Simulation summary

At the rev-vdW-DF2 level, Pt₂Se₃Te (No. 156) (-1.6% biaxial strain in the (0001) plane) shows a lattice parameter a of 3.606 angstrom, a lattice parameter c of 11.50 angstrom, a ρ_calc of 9.676 g/cm³, an average nearest-neighbor distance ⟨d_NN⟩ of 2.602 angstrom, a minimum first-shell distance around Te of 2.700 angstrom and a longest center-to-vertex distance in the Te coordination polyhedron of 2.700 angstrom.
According to PBEsol, monoclinic ZrO2 (P21/c) has a lattice parameter a of 5.116 angstrom, a b-axis lattice constant of 5.200 angstrom, a lattice parameter c of 5.284 angstrom, a ρ_calc of 5.905 g/cm³, an average nearest-neighbor distance ⟨d_NN⟩ of 2.078 angstrom and an interaxial angle β in the conventional cell of 99.59 degrees. In the lab, it shows a = 5.147, b = 5.204, c = 5.313 Å (X-ray powder diffraction, on the paper's own axes) and a density of 5.68 g/cm³ (α, monoclinic, 293 K).
At the PBEsol level, Zr5Al2C3 (R-3m) (-2.4% uniaxial strain along [0001]) shows a lattice parameter a of 3.319 angstrom, a lattice parameter c of 50.20 angstrom, a ρ_calc of 5.680 g/cm³, an average nearest-neighbor distance ⟨d_NN⟩ of 2.413 angstrom, a minimum first-shell distance around C of 2.239 angstrom and a longest center-to-vertex distance in the C coordination polyhedron of 2.363 angstrom.
At the PBE level, Er₄Ni₁₃C₄ (No. 65) shows a lattice parameter a of 11.68 angstrom, a b-axis lattice constant of 11.94 angstrom and a lattice parameter c of 3.834 angstrom. Experimentally, it has a = 11.694, b = 11.975, c = 3.856 Å (diffraction, on the paper's own axes).
According to PBE, NbZr2O6 (P-3m1) (+0.5% biaxial strain in the (11-20) plane) has a lattice parameter a of 3.601 angstrom, a lattice parameter c of 8.842 angstrom, a ρ_calc of 6.241 g/cm³, an average nearest-neighbor distance ⟨d_NN⟩ of 2.184 angstrom, a minimum first-shell distance around Zr of 2.204 angstrom and a longest center-to-vertex distance in the Zr coordination polyhedron of 2.242 angstrom.
At the PBE level, TbCrMn₁₁ (No. 44) shows a lattice parameter a of 4.658 angstrom, a b-axis lattice constant of 8.331 angstrom and a lattice parameter c of 8.279 angstrom.
At the PBE level, LaAgO₂ (No. 194) (at 20 GPa) shows a lattice parameter a of 3.604 angstrom, a lattice parameter c of 11.97 angstrom, a ρ_calc of 6.877 g/cm³, an average nearest-neighbor distance ⟨d_NN⟩ of 2.052 angstrom, a minimum first-shell distance around La of 2.322 angstrom and a longest center-to-vertex distance in the La coordination polyhedron of 2.322 angstrom.
At the PBEsol level, α-quartz GeO2 (P3221) shows a lattice parameter a of 4.987 angstrom, a lattice parameter c of 5.691 angstrom and a ρ_calc of 4.253 g/cm³. In the lab, it shows a = 4.987, c = 5.652 Å (alpha-quartz type, 300 K, diffraction) and a density of 4.23 g/cm³ (hexagonal, 298 K).
At the r²SCAN level, Sn₄Ge₂HfSiO₁₆ (No. 69) shows a lattice parameter a of 6.152 angstrom, a b-axis lattice constant of 12.91 angstrom, a lattice parameter c of 13.17 angstrom, a ρ_calc of 6.871 g/cm³, an average nearest-neighbor distance ⟨d_NN⟩ of 1.928 angstrom and a minimum first-shell distance around Ge of 1.886 angstrom.
At the PBE+D3(BJ) level, Mo₂SSe₃ (No. 156) (-1.5% biaxial strain in the (0001) plane) shows a lattice parameter a of 3.197 angstrom, a lattice parameter c of 12.63 angstrom, a ρ_calc of 6.845 g/cm³, an average nearest-neighbor distance ⟨d_NN⟩ of 2.477 angstrom, a minimum first-shell distance around Mo of 2.401 angstrom and a longest center-to-vertex distance in the Mo coordination polyhedron of 2.522 angstrom.
At the PBE level, FeCo2NiB4 (Pm) (-3% biaxial strain in the (100) plane) shows a lattice parameter a of 4.047 angstrom, a b-axis lattice constant of 2.944 angstrom, a lattice parameter c of 5.091 angstrom, a ρ_calc of 7.546 g/cm³, an average nearest-neighbor distance ⟨d_NN⟩ of 1.937 angstrom and a minimum first-shell distance around Ni of 2.107 angstrom.
At the PBEsol level, Sr₃Nb₂TiO₉ (No. 164) shows a lattice parameter a of 5.625 angstrom, a lattice parameter c of 6.896 angstrom, a ρ_calc of 5.630 g/cm³ and an average nearest-neighbor distance ⟨d_NN⟩ of 2.145 angstrom.
According to PBE, ZrRu₂Nb₂N₅ (No. 44) has a lattice parameter a of 3.259 angstrom, a b-axis lattice constant of 4.382 angstrom, a lattice parameter c of 14.88 angstrom, a ρ_calc of 8.583 g/cm³, an average nearest-neighbor distance ⟨d_NN⟩ of 2.162 angstrom and a minimum first-shell distance around N of 2.125 angstrom.
According to PBE+U, Ca₄ZrMn₃O₁₂ (No. 38) has a lattice parameter a of 3.875 angstrom, a b-axis lattice constant of 7.757 angstrom and a lattice parameter c of 15.65 angstrom.
At the PBEsol level, WHfO₄ (No. 65) (at 8 GPa) shows a lattice parameter a of 6.718 angstrom, a b-axis lattice constant of 6.876 angstrom, a lattice parameter c of 2.988 angstrom, a ρ_calc of 10.26 g/cm³, an average nearest-neighbor distance ⟨d_NN⟩ of 2.001 angstrom and a mean Hf-site bond distance (CN = 6) of 2.048 angstrom.
At the PBE+U level, Sr2LaFe4O8 (Cmmm) shows a lattice parameter a of 4.064 angstrom, a b-axis lattice constant of 27.36 angstrom and a lattice parameter c of 3.879 angstrom.
According to PBEsol, Ge15Si (Pm) (-3% uniaxial strain along [010]) has a lattice parameter a of 6.973 angstrom, a b-axis lattice constant of 3.890 angstrom, a lattice parameter c of 13.18 angstrom, a ρ_calc of 5.191 g/cm³, an average nearest-neighbor distance ⟨d_NN⟩ of 2.427 angstrom and a minimum first-shell distance around Si of 2.403 angstrom.
At the rev-vdW-DF2 level, Si₂SeCTe₅ (No. 156) (at 2 GPa) shows a lattice parameter a of 3.908 angstrom, a lattice parameter c of 16.01 angstrom, a ρ_calc of 6.160 g/cm³ and an average nearest-neighbor distance ⟨d_NN⟩ of 2.707 angstrom.
According to PBEsol, TaNbC₂ (No. 123) has a lattice parameter a of 3.144 angstrom, a lattice parameter c of 4.445 angstrom, a ρ_calc of 11.26 g/cm³ and an average nearest-neighbor distance ⟨d_NN⟩ of 2.222 angstrom.
According to PBE, Sr2PbTi3O9 (P4/mmm) (at 4 GPa) has a lattice parameter a of 3.920 angstrom, a lattice parameter c of 11.77 angstrom, a ρ_calc of 6.152 g/cm³ and an average nearest-neighbor distance ⟨d_NN⟩ of 2.118 angstrom.
At the PBE level, FeCoPt₂ (No. 65) shows a lattice parameter a of 5.419 angstrom, a b-axis lattice constant of 7.501 angstrom, a lattice parameter c of 2.711 angstrom, a ρ_calc of 15.22 g/cm³ and an average nearest-neighbor distance ⟨d_NN⟩ of 2.681 angstrom.
According to PBEsol, Sc5InN6 (C2/m) (+0.5% biaxial strain in the (100) plane) has a lattice parameter a of 10.51 angstrom, a b-axis lattice constant of 3.203 angstrom, a lattice parameter c of 9.048 angstrom, a ρ_calc of 5.118 g/cm³, an average nearest-neighbor distance ⟨d_NN⟩ of 2.219 angstrom and a minimum first-shell distance around Sc of 2.194 angstrom.
According to PBE, MnP-type iron monophosphide (No. 62) (-1.5% biaxial strain in the (001) plane) has a lattice parameter a of 5.082 angstrom, a b-axis lattice constant of 3.003 angstrom, a lattice parameter c of 5.828 angstrom, a ρ_calc of 6.484 g/cm³, an average nearest-neighbor distance ⟨d_NN⟩ of 2.218 angstrom and a minimum first-shell distance around P of 2.218 angstrom. Experiment gives FeP (orthorhombic MnP-type, Pnma) a = 5.197, b = 3.099, c = 5.794 Å (300 K, Pnma setting, diffraction, on the paper's own axes). Experiment gives unstrained FeP (MnP type, Pnma) a density of 6.07 g/cm³ (298 K).
At the PBEsol level, InTlBi₂ (No. 156) (at 3 GPa) shows a lattice parameter a of 4.674 angstrom, a lattice parameter c of 7.666 angstrom, a ρ_calc of 8.441 g/cm³, an average nearest-neighbor distance ⟨d_NN⟩ of 2.858 angstrom, a minimum first-shell distance around Tl of 2.877 angstrom and a longest center-to-vertex distance in the Tl coordination polyhedron of 2.895 angstrom.
According to rVV10, WMoTe₄ (No. 187) (-1.6% uniaxial strain along [1-100]) has a lattice parameter a of 3.558 angstrom, a lattice parameter c of 14.29 angstrom, a ρ_calc of 8.294 g/cm³, an average nearest-neighbor distance ⟨d_NN⟩ of 2.755 angstrom, a minimum first-shell distance around W of 2.757 angstrom and a longest center-to-vertex distance in the W coordination polyhedron of 2.769 angstrom.
According to PBE, SnC (R3m) (+0.75% biaxial strain in the (0001) plane) has a lattice parameter a of 3.622 angstrom, a lattice parameter c of 43.95 angstrom, a ρ_calc of 6.522 g/cm³, an average nearest-neighbor distance ⟨d_NN⟩ of 2.207 angstrom, a minimum first-shell distance around C of 2.205 angstrom and a longest center-to-vertex distance in the C coordination polyhedron of 2.213 angstrom.
At the PBE level, Ca2SiCO6 (R32) shows a lattice parameter a of 5.264 angstrom, a lattice parameter c of 16.98 angstrom, a ρ_calc of 2.644 g/cm³, an average nearest-neighbor distance ⟨d_NN⟩ of 1.622 angstrom, a minimum first-shell distance around C of 1.305 angstrom and a longest center-to-vertex distance in the C coordination polyhedron of 1.305 angstrom.
At the PBE level, GeSi₄C₄Sn (No. 160) (+0.8% biaxial strain in the (0001) plane) shows a lattice parameter a of 3.323 angstrom, a lattice parameter c of 42.40 angstrom, a ρ_calc of 4.323 g/cm³, an average nearest-neighbor distance ⟨d_NN⟩ of 1.972 angstrom, a minimum first-shell distance around Si of 1.849 angstrom and a longest center-to-vertex distance in the Si coordination polyhedron of 2.007 angstrom.
According to PBE, B2 MgPd has a lattice parameter a of 3.188 angstrom, a ρ_calc of 6.702 g/cm³ and an average nearest-neighbor distance ⟨d_NN⟩ of 2.761 angstrom. Experimentally, it has a = 3.12 Å (diffraction).
According to PBEsol, BaSrZr₂O₆ (No. 225) has a lattice parameter a of 8.306 angstrom, a ρ_calc of 5.836 g/cm³, an average nearest-neighbor distance ⟨d_NN⟩ of 2.248 angstrom, a minimum first-shell distance around O of 2.076 angstrom and a longest center-to-vertex distance in the O coordination polyhedron of 2.076 angstrom.
At the PBE level, Li₂GaAlO₄ (No. 12) (+2% biaxial strain in the (001) plane) shows a lattice parameter a of 9.979 angstrom, a b-axis lattice constant of 2.937 angstrom, a lattice parameter c of 4.966 angstrom, a ρ_calc of 4.061 g/cm³, an average nearest-neighbor distance ⟨d_NN⟩ of 1.982 angstrom and a minimum first-shell distance around O of 1.925 angstrom.
At the PBE level, Tb2Mn12Si7 (P-6) shows a lattice parameter a of 9.674 angstrom and a lattice parameter c of 3.578 angstrom.